{"formula": "Nb6AsP5", "sg": "#8", "case": "titanium replacing niobium (site 4 of 6), 1 out of 18", "xc": "PBE", "lattice constant a [Å]": 11.99, "lattice constant b [Å]": 3.366, "lattice constant c [Å]": 10.06, "mean distance from the doped site to its 6 nearest neighbours [Å]": 2.547, "change in volume per atom [%]": -0.192}
{"formula": "NbMo3S8", "sg": "#25", "case": "antimony replacing sulfur (site 1 of 4), 1 out of 16", "xc": "PBE+D3(BJ)", "lattice constant a [Å]": 3.183, "lattice constant b [Å]": 12.30, "lattice constant c [Å]": 5.492, "mean distance from the doped site to its 3 nearest neighbours [Å]": 2.832, "change in volume per atom [%]": 2.477}
{"formula": "BaSrCaReS6", "sg": "#82", "xc": "revPBE", "remark": "doubtful: the average over energy may be far from the value at the Fermi level itself, and can even change the other way", "density of states within about 0.4 eV of the Fermi level [states/eV per atom]": 0.460}
{"formula": "InBNSb", "sg": "#160", "case": "(11-20) surface plane, 3.6 Å thick", "xc": "LDA", "calculated band gap [eV]": 1.34}
{"formula": "Mg3CdZn2O6", "sg": "P3m1", "case": "neutral Mg vacancy (site 3 of 3), 36-atom cell", "xc": "PBE", "net spin moment of the cell [μB]": 1.993, "largest spin moment on one atom [μB]": 0.280}
{"formula": "InCu2Sb", "sg": "#187", "case": "(11-20) surface plane, 10.5 Å thick", "xc": "r2SCAN+rVV10", "surface energy [J/m²]": 1.08}
{"formula": "ScInN2", "sg": "P4/mmm", "xc": "PBE", "lattice constant a [Å]": 3.252, "lattice constant c [Å]": 4.655}
{"formula": "Cd2SSe", "sg": "#156", "case": "(11-20) surface plane, 4.2 Å thick", "xc": "LAK", "ionization potential [eV]": 6.29}
{"formula": "InAlGaAs3", "sg": "#20", "case": "(110) surface plane, 16.5 Å thick", "xc": "r²SCAN", "electron affinity [eV]": 4.32}
{"formula": "Cs2ClBr", "sg": "#166", "case": "(10-10) surface plane, 7.4 Å thick", "xc": "HSE06@PBE", "calculated band gap [eV]": 4.70}
{"formula": "B27 FeB", "xc": "PBEsol", "lattice constant a [Å]": 5.351, "lattice constant b [Å]": 2.941, "lattice constant c [Å]": 3.969, "density [g/cm³]": 7.088, "mean distance to the nearest neighbour [Å]": 1.958, "shortest distance between two atoms [Å]": 1.792, "measured": "a = 5.501, b = 2.948, c = 4.06 Å (powder X-ray diffraction, on the paper's own axes), density = 6.73 g/cm³ (orthorhombic, theoretical density)"}
{"formula": "merenskyite (PdTe2)", "xc": "PBE", "lattice constant a [Å]": 4.098, "lattice constant c [Å]": 5.228, "density [g/cm³]": 7.897, "mean distance to the nearest neighbour [Å]": 2.735, "shortest distance between two atoms [Å]": 2.735, "measured": "a = 4.037, c = 5.126 Å (Cd(OH)2 type, 293 K, X-ray powder diffraction), density = 8.33 g/cm³ (Cd(OH)2 (C6) type, single crystal, pycnometry)"}
{"formula": "alpha-GeS", "case": "sheet, 2-layer", "xc": "HSE06@PBE", "ionization potential [eV]": 5.20, "measured": "GeS (orthorhombic (GeS-type, Pnma)): ionisation energy = 5.7 eV (photoemission)"}
{"formula": "In2Al3GaAs6", "sg": "#5", "xc": "PBEsol", "mean distance from Ga to its 4 nearest neighbours [Å]": 2.471, "mean distance from Al to its 4 nearest neighbours [Å]": 2.470}
{"formula": "Zr3C2N", "sg": "#182", "xc": "MACE-MPA-0 (machine-learned potential)", "bulk modulus [GPa]": 224}
{"formula": "CoCu2", "case": "(001) film, approximately 11 Å thick, with Ru on the outermost Cu sites", "xc": "BLYP", "net magnetic moment [μB per atom]": 0.02}
{"formula": "C54 TiSi2", "sg": "Fddd", "case": "(001) surface, 12.7 Å film", "xc": "PET-MAD-S 1.6 (machine-learned potential)", "surface energy [J/m²]": 1.95}
{"formula": "TiMo3CN3", "sg": "P3m1", "case": "F substituting for C (next to 3 Mo and 3 Ti), 16.7% F", "xc": "r²SCAN", "density of states within about 0.4 eV of the Fermi level [states/eV per atom]": 0.424}
{"formula": "antifluorite Mg2Ge", "case": "(111) surface plane, 11.1 Å thick", "xc": "PW91", "ionization potential [eV]": 3.35}
{"formula": "ZrTiO4", "sg": "#13", "xc": "PBEsol", "volume [Å³ per atom]": 12.8}
{"formula": "Ca2FeO3Cl", "sg": "#129", "case": "sheet, 2-layer", "xc": "r2SCAN+rVV10", "density of states within about 0.2 eV of the Fermi level [states/eV per atom]": 0.107, "spin polarisation near the Fermi level [%]": -39.87, "largest spin moment on one atom [μB]": 3.897}
{"formula": "HfZrS4", "sg": "P2/m", "case": "sheet, 2 layers", "xc": "PBE0+D3(BJ)", "ionization potential [eV]": 7.32}
{"formula": "Ba3P4", "sg": "#9", "case": "neutral barium interstitial, 28-site supercell, μ_P at the P-rich limit", "xc": "MACE-MPA-0 (machine-learned potential)", "formation energy [eV]": 3.58}
{"formula": "AlGa3P2Br2", "case": "sheet", "xc": "SevenNet-l3i5 (machine-learned potential)", "remark": "doubtful: the cell and its end members may not have kept one structure", "energy of mixing from Al2PBr and Ga2PBr as such sheets [meV/atom]": -12.14}